DFT (LDA) gives TiS (P6$_{3}$/mmc) a formation energy from the elements of -1.7 eV per atom. When it is measured, the formation enthalpy is -65 kcal/mol (298 K). DFT-r2SCAN predicts that SnCoFe$_{2}$ (F$\bar{4}$3m) has an elastic shear modulus of 59 GPa and a Young modulus of 156 GPa. DFT-r2SCAN predicts that Nb5Te4 (I4/m) has a volume per atom of 22 A^3/atom. Measurements on Nb5Te4 (I4/m) find a volume of 21.63 Å³/atom (diffraction). DFT-r2SCAN predicts that MoBa$_{3}$O$_{6}$(11$\bar{3}$) surface (P2$_{1}$/c) has a surface energy γ of 0.6 J/m^2. DD-RSH-CAM with spin-orbit coupling predicts that Mg$_{2}$TeO$_{5}$ (C2/c) has a calculated band gap of 6.4 eV. DFT-HSE06 predicts that FeZnLuO$_{4}$ (C2/m) has a volume per atom of 12 A^3/atom. r2SCAN+D4 predicts that C$_{3}$N$_{3}$Cl$_{3}$(110) surface (C2/c) has a surface energy γ of 0.1 J/m^2. DFT-r2SCAN gives hexagonal Y$_{2}$O$_{2}$S an elastic shear modulus of 70.7 GPa and a Young modulus of 179 GPa. DFT-r2SCAN gives BaCa2O3 (P-3m1) an elastic shear modulus of 58 GPa and a Young modulus of 146 GPa. DFT-r2SCAN gives Fe$_{4}$Sr$_{2}$GeP$_{3}$ (Amm2) a magnetic moment per atom of 0.0 μ_B/atom. HSEsol predicts that TmTlTe$_{2}$ (R$\bar{3}$m) has a D$_{calc}$ of 7.99 g/cc and a ΔE vs. competing phases of -51 meV per atom. Experiment gives TmTlTe2 (R-3m) a density of 7.58 g/cm³ (α-NaFeO2 type, X-ray density). DFT-r2SCAN predicts that Fe$_{7}$Mn$_{2}$(0001) surface (P$\bar{3}$m1) has an E$_{vac}$ − E$_{F}$ of 3.8 eV.